- Sr2HfTiO6 (strontium hafnium titanium oxide) (space group Amm2), -1.5% biaxial strain parallel to (001): PBEsol strain energy per atom 6.002 meV atom⁻¹, mean in-plane stress σ∥ (positive = tensile) -5.019 GPa
- Bi4Sb2Te9, 2D sheet, biaxial strain ε∥ = +0.5%: PBE+D3 (remark: doubtful) ionization potential 5.2 eV
- SSeSn, 2D sheet: HSE06@PBE calculated min. direct gap 2.141 eV
- Sb2Sr2CaCu2O8 (space group I4/mmm): r²SCAN (remark: doubtful) average DOS within approximately ±0.4 eV of the Fermi level 0.153 states/eV per atom
- V3B4 (vanadium boride) (space group Immm), -2% biaxial strain parallel to (010): r²SCAN maximum first-shell B–neighbour separation r_max 1.726 angstrom, strain along the (010) plane normal 1.181 %
- Co21Ga2C6 (cobalt gallium carbide) (space group Fm-3m): PBE E_f 0.0 eV atom⁻¹
- Y3Mn2Si3 (space group Cmcm): PBE E_f -0.6 eV atom⁻¹
- cubic diamond (C), -1.5% biaxial strain parallel to (111): PBE strain energy per atom 10.49 meV atom⁻¹, mean in-plane stress σ∥ (positive = tensile) -19.84 GPa
- wurtzite InP: LAK electron effective mass m* 0.10 m_0; vs lab value: InP (P63mc): electron mass = 0.078 m_e (nanostructure, along c, magneto-photoluminescence up to 29 T)
- altaite (PbTe), under 0.5 GPa pressure: GFN1-xTB (tight binding) mean atomic volume 30 A^3/atom; vs lab value: PbTe (Fm-3m) at ambient pressure: volume = 33.73 Å³/atom (diffraction)
- WMo3O12 (space group Pm): r2SCAN+rVV10 (remark: doubtful: it includes the strain energy of another functional's geometry) E_f -2.1 eV atom⁻¹
- CuInSnO4 (space group Pmc21), at 7.5 GPa: MACE-MPA-0 (machine-learned potential) mean atomic volume 12 A^3/atom
- ScBN2 (space group Pmn21): r2SCAN+rVV10 directionally averaged hole effective mass (harmonic mean) 0.460 m_0
- NbMoPt6 (space group P-6m2), -2% uniaxial strain along [0001]: r2SCAN+rVV10 average DOS within approximately ±0.2 eV of the Fermi level 0.576 states/eV per atom
- CdPbPCl (space group P3m1): LDA average DOS within approximately ±0.2 eV of the Fermi level 0.231 states/eV per atom
- Ag-Cu-Sn compound Ag2CuSn (space group Pmn2_1), -1% biaxial strain parallel to (001): PBEsol calculated electronic band gap 0.0 eV